Computed values

At the r2SCAN+rVV10 level, ScAl3N4 in Cm shows a bulk modulus of 189 GPa.

At the r²SCAN level, CuFeS2 in P-4m2 shows a bulk modulus of 84 GPa. When CuFeS2 (chalcopyrite, tetragonal, I-42d) is measured, the bulk modulus is 69.9 GPa (powder, high-pressure X-ray diffraction).

At the r²SCAN level, Pr6Dy9H4O15F11 in Cm shows a bulk modulus of 136 GPa.

At the r²SCAN level, YBi2Cu3O3Se3 in Pmmn shows a bulk modulus of 89 GPa.

At the r²SCAN level, natisite-type Li2TiSiO5 shows a bulk modulus of 114 GPa.

At the r²SCAN level, Ca4Sc7ZrO16 in Pmc21 shows a bulk modulus of 158 GPa.

According to r²SCAN, Ba3Ta2VO9 in P-3m1 has a bulk modulus of 151 GPa.

According to r²SCAN, CuVMo3S8 in R3m has a bulk modulus of 92 GPa.

According to r²SCAN, Nd2MoTe4O14 in P-1 has a bulk modulus of 42 GPa.

According to r²SCAN, Hf15TiO9N15 in R3 has a bulk modulus of 223 GPa.

According to r2SCAN+rVV10, KLiAgSbSeS3 in P1 has a bulk modulus of 31 GPa.

At the r²SCAN level, CsSc8Te10 in P-3 shows a bulk modulus of 48 GPa.

According to r²SCAN, GaTi36O18 in P3m1 has a bulk modulus of 193 GPa.

At the r²SCAN level, Mn2TiTe4 in Pnma shows a bulk modulus of 41 GPa.

According to r²SCAN, Na4Hf3Ti9N16 in Pm has a bulk modulus of 175 GPa.

According to r²SCAN, GeSi2 in Imma has a bulk modulus of 89 GPa.

According to r²SCAN, HgF2·H2O in P21/c has a bulk modulus of 17 GPa.

At the r2SCAN+rVV10 level, CaMgSe2 in Fd-3m shows a bulk modulus of 60 GPa.

According to r²SCAN, La2MgSi2 in Cmmm has a bulk modulus of 56 GPa.

At the r²SCAN level, SrTi4(AsO4)6 in R-3 shows a bulk modulus of 60 GPa.

According to r²SCAN, La4Pd6O19 in I23 has a bulk modulus of 141 GPa.

According to r2SCAN+rVV10, zinc-blende BeSe has a bulk modulus of 81 GPa. Experiment gives it a bulk modulus of 92.2 GPa.

According to r²SCAN, PdTiCl6 in Fdd2 has a bulk modulus of 7 GPa.

At the r2SCAN+rVV10 level, NbMnFe2Sn8 in P422 shows a bulk modulus of 84 GPa.